Simulation summary

Compound, Space group, Theory, Remark, Result, expt.
actinium titanium oxide AcTiO₃, Pm-3m, r2SCAN meta-GGA, -, magnetic moment per atom 0.00 μB/atom, -
anatase-type zirconia, -, HSE06 hybrid DFT, without LO-TO splitting, highest phonon wavenumber at q = 0 (without LO–TO splitting) 623 1/cm, "ZrO2 (monoclinic, P21/c): highest zone-centre phonon = 757 cm⁻¹ (highest Raman-active mode, Raman spectroscopy)"
CoRuS4, P21/c, r2SCAN meta-GGA, -, calculated band-gap energy 0.00 eV, -
BaPtGa intermetallic, P2₁3, r2SCAN meta-GGA, -, magnetic moment per atom 0.00 μB/atom, -
Mn₃Ru intermetallic, Fm-3m, r2SCAN meta-GGA, -, crystallographic density D_x 7.88 g/cc; E_hull (compound itself excluded from the hull) 36 meV/atom; energy of cohesion 4.11 eV/atom; total density of states (TDOS) at E_F 0.61 per eV per atom, -
Mn4FeGe3, P-31m, r2SCAN meta-GGA, -, formation energy from the elements -0.18 eV/atom, -
Ge₄Se₉, Pca2₁, r2SCAN+D4, -, bulk modulus 13 GPa, -
C₁₄Cl₂F₈, P2₁/c, r2SCAN+D4, -, cell volume per atom 12.3 Å3/atom, "volume = 12.67 Å³/atom (193 K, diffraction)"
yttrium iron silicide Y₂FeSi₂, C2/m, r2SCAN meta-GGA, -, formation energy from the elements -0.70 eV/atom, -
calcium tin oxide CaSn₂O₃, Pnma, r2SCAN meta-GGA, -, crystallographic density D_x 5.12 g/cc; E_hull (compound itself excluded from the hull) 133 meV/atom; energy of cohesion 4.78 eV/atom, -
ZnInPS, R3m, r2SCAN meta-GGA, -, "aa component of the lattice thermal conductivity tensor at 300 K (BTE with r2SCAN force constants) 12.29 W m⁻¹ K⁻¹; component of the lattice thermal conductivity tensor along b at 300 K (DFT-r2SCAN, BTE) 12.29 W m⁻¹ K⁻¹; phonon thermal conductivity along the c axis at 300 K from r2SCAN Boltzmann transport calculations 15.05 W m⁻¹ K⁻¹; phonon mean-free-path at a normalised accumulated thermal conductivity of 0.5 at 300 K (Peierls–Boltzmann equation, r²SCAN) 163.4 nm; average LTC at 300 K excluding isotope scattering, from r2SCAN Boltzmann transport calculations 13.41 W m⁻¹ K⁻¹; 4-phonon to total scattering rate ratio for heat-carrying modes (phonon BTE, r2SCAN, 300 K) 15.0 %", -
Sc5SiTe5, C2/m, r2SCAN meta-GGA, -, bulk modulus 58 GPa, -